Calculated properties

Na2LiBi3S6 (No. 12) was studied in PET-OMat-S (machine-learned potential), where its V/N equals 23.6 Å3/atom.
A two-dimensional crystal of 3R-NbSe2 (3-layer slab) was studied in LDA, where its workfunction equals 5.95 eV. As measured, NbSe2 (P63/mmc) has a work function of 5.9 eV.
Within LDA, Mn2V2O7 (No. 12) is found to have a net spin moment of 0.91 μB per atom.
A two-dimensional crystal of HfZrSeSO4 was studied in HSEsol, where its calculated band gap Eg equals 1.82 eV.
Within LDA, a (010) slab of NbSn2 (No. 70) (5.0 Å thin film) is found to have a calculated band gap Eg of 0.00 eV. When bulk NbSn2 (Fddd) is measured, the band gap is 0 eV (a metal, no gap).
A (010) slab of ordered Mg0.5Zn0.5O (No. 12) (4.5 Å thin film) was studied in GGA-PBEsol, where its conduction band minimum below the vacuum level equals 4.35 eV.
Within GGA-PBEsol, Ga substituting for Si (site 3 of 9) in GeSi9C2 (Pm) (1 in 18) is found to have a near-Fermi-level density of states (DOS, window half-width ≈ 0.4 eV) of 0.103 states/eV per atom.
A neutral arsenic vacancy (V(As)) (site 2 of 4) in AgCu3As4S4 (No. 6) (supercell of 24 atoms) was studied in BLYP, where its near-Fermi-level density of states (DOS, window half-width ≈ 0.4 eV) equals 0.224 states/eV per atom.
Molybdenum-site niobium (Nb(Mo)) (site 1 of 3) in ordered MoS1.5Se0.5 (No. 187) (substituted fraction x = 1/12) was studied in GGA-PBEsol (remark: doubtful), where its net spin magnetisation per cell equals 0.000 Bohr magnetons and its largest on-site spin moment equals 0.000 Bohr magnetons.
Within rev-vdW-DF2, a two-dimensional crystal of CdCl2-type NiI2 (No. 166) (1-layer) (remark: not the ground state) is found to have a calculated band gap Eg of 0.16 eV. As measured, NiI2 (R-3m) has a band gap of 1.76 eV (film, 2 layers, 2 K, scanning tunnelling spectroscopy).
Within GGA-PBE, a (111)-oriented film of PtNi3 (approximately 8 Å thick, with Mn on the outermost Pt sites) is found to have a workfunction of 4.91 eV.
A (10-10) slab of cinnabar-type HgTe (6.5 Å thin film) was studied in PBE+D3(BJ), where its calculated band gap Eg equals 0.50 eV. In the lab, bulk HgTe (phase not stated) shows a band gap of 0.0 eV (zero-gap material).
Within rev-vdW-DF2, Sn substituting for Si (next to 5 Si, 2 Ta and 3 W) in TaWGeSi3 (Amm2) (1 in 18) is found to have a near-Fermi-level density of states (DOS, window half-width ≈ 0.4 eV) of 0.269 states/eV per atom.
Silicon-site phosphorus (P(Si)) (site 3 of 5) in SnSi5 (No. 164) (2.5% P doping) was studied in rev-vdW-DF2, where its near-Fermi-level density of states (DOS, window half-width ≈ 0.4 eV) equals 0.114 states/eV per atom.
Gold-site gallium (Ga(Au)) in Pt2AuAg (No. 10) (25% Ga doping) was studied in GGA-PBEsol, where its near-Fermi-level density of states (DOS, window half-width ≈ 0.4 eV) equals 0.485 states/eV per atom.
Within HSE06, phosphorus-site silicon (Si(P)) (site 5 of 5) in LiP5 (No. 33) (substituted fraction x = 1/20) (remark: doubtful) is found to have a calculated largest spacing between adjacent energy levels near the Fermi level of 0.992 eV and a calculated HOMO-LUMO gap of 0.992 eV.
Aluminum-site silicon (Si(Al)) (4-fold site) in LaAuAl3 (No. 107) (substituted fraction x = 1/15) was studied in SevenNet-0 (machine-learned potential), where its ΔE_sub equals 0.09 eV.
A neutral gallium-on-indium antisite defect (Ga(In)) in InGaSSe (No. 187) (32-atom simulation cell, with respect to the elemental phases) was studied in PBE+D3(BJ) (remark: doubtful), where its energy of formation equals -0.19 eV.
Hf2TiVSi8 (No. 8) was studied in GGA-PBEsol, where its V/N equals 14.7 Å3/atom.
Mg6CdZnO8 (No. 10) was studied in r²SCAN, where its length of lattice vector a equals 5.240 Å, its b-axis length equals 3.018 Å and its lattice constant c equals 10.09 Å.
Within r²SCAN, the (11-20) surface of W2MoN3 (P-6m2) (7.1 Å film) is found to have a workfunction of 4.52 eV.
Tl6TaNbSe8 (P-43m) was studied in GGA-PBE, where its V/N equals 32.7 Å3/atom.
Within r²SCAN+D3(BJ)-ATM, a (10-11) film of NaNbO3 (about 9 Å thick, with S for the outermost O) is found to have a conduction band minimum below the vacuum level of 3.51 eV.
A (100) slab of ordered W0.5Mo0.5Si2 (No. 12) (12.1 Å thin film) was studied in GGA-PBE, where its near-Fermi-level density of states (DOS, window half-width ≈ 0.2 eV) equals 0.443 states/eV per atom.